{"compound": "GaN", "space_group": "P42/mnm", "method": "DFT-r2SCAN", "harmonic mean of the directional hole effective masses [m0]": 0.880, "VRH shear modulus G [GPa]": 88.81, "VRH Young's modulus [GPa]": 229.7, "elastic stiffness c11 [GPa]": 257.9, "elastic stiffness c12 [GPa]": 143.4, "observed": "GaN (P63mc): Young's modulus = 290 GPa; GaN (hexagonal, P63mc): shear modulus = 121 GPa (Voigt average of measured single-crystal stiffnesses); GaN (wurtzite, P63mc): hole mass = 0.8 m_e (approximate)"}
{"compound": "BiHgBaNa", "space_group": "F-43m, #216", "system": "biaxially strained by +1% in the (111) plane", "method": "DFT-PBEsol", "remark": "doubtful", "harmonic mean of the directional hole effective masses [m0]": 0.181}
{"compound": "hafnon (hafnium orthosilicate)", "system": "uniaxial strain ∥ [110]: -1.5%", "method": "DFT-r2SCAN", "harmonic mean of the directional hole effective masses [m0]": 2.225, "E(ε) − E(0) [meV atom⁻¹]": 1.389, "uniaxial stress (tension positive) [GPa]": -2.657}
{"compound": "alpha-manganese(II) sulfate", "system": "shear strain of +3% between the [010] and [100] directions", "method": "DFT-PBEsol", "harmonic mean of the directional hole effective masses [m0]": 1.242, "largest on-site spin moment [μ_B]": 4.520, "E(ε) − E(0) [meV atom⁻¹]": 1.017, "shear stress τ [GPa]": 0.898, "observed": "unstrained MnSO4 (Cmcm): ordered moment = 4.8 μB (for Mn, 4.2 K, neutron powder diffraction)"}
{"compound": "Al7InAs7P", "space_group": "Cm, #8", "system": "at 8 gigapascals", "method": "DFT-PBEsol", "harmonic mean of the directional hole effective masses [m0]": 0.291}
{"compound": "MgSi2O5", "space_group": "Cmcm, #63", "method": "DFT-r2SCAN", "harmonic mean of the directional hole effective masses [m0]": 2.769}
{"compound": "BAlN2", "space_group": "Pca21, #29", "system": "biaxially strained by -3% in the (001) plane", "method": "TPSS", "harmonic mean of the directional hole effective masses [m0]": 0.724, "E(ε) − E(0) [meV atom⁻¹]": 29.68, "⟨σ∥⟩ (tension positive) [GPa]": -20.72}
{"compound": "Li2ZnSiTe4", "space_group": "I-42m, #121", "method": "DFT-PBEsol", "remark": "doubtful", "harmonic mean of the directional hole effective masses [m0]": 0.812}
{"compound": "Ga2In3PAs4", "space_group": "Cm, #8", "method": "SCAN+rVV10", "harmonic mean of the directional hole effective masses [m0]": 0.064}
{"compound": "InGa5Te3Se3", "space_group": "Cm", "system": "+1% biaxial strain in the (001) plane", "method": "r2SCAN+D3(BJ)", "harmonic mean of the directional hole effective masses [m0]": 0.445, "E(ε) − E(0) [meV atom⁻¹]": 0.982, "⟨σ∥⟩ (tension positive) [GPa]": 0.636}
{"compound": "KSbF4", "space_group": "C2", "method": "DFT-PBEsol", "remark": "doubtful", "harmonic mean of the directional hole effective masses [m0]": 4.068}
{"compound": "Ga2CuPS2", "space_group": "I-4m2, #119", "system": "uniaxial strain ∥ [001]: +3%", "method": "AM05", "harmonic mean of the directional hole effective masses [m0]": 0.297, "E(ε) − E(0) [meV atom⁻¹]": 4.026, "uniaxial stress (tension positive) [GPa]": 2.301}
{"compound": "Ag2AsPO6", "space_group": "C2/m, #12", "method": "DFT-PBEsol", "harmonic mean of the directional hole effective masses [m0]": 3.021}
{"compound": "InPS3Se", "space_group": "P1, #1", "method": "rSCAN", "harmonic mean of the directional hole effective masses [m0]": 0.831}
{"compound": "C2H6N10S2", "space_group": "P-1, #2", "method": "rVV10", "harmonic mean of the directional hole effective masses [m0]": 1.533, "VRH shear modulus G [GPa]": 8.30, "VRH Young's modulus [GPa]": 22.36, "ν_VRH": 0.347}
{"compound": "C9H11ClN2O", "space_group": "P-1", "system": "at 1.5 GPa", "method": "HSE06+D3", "remark": "doubtful", "harmonic mean of the directional hole effective masses [m0]": 1.620}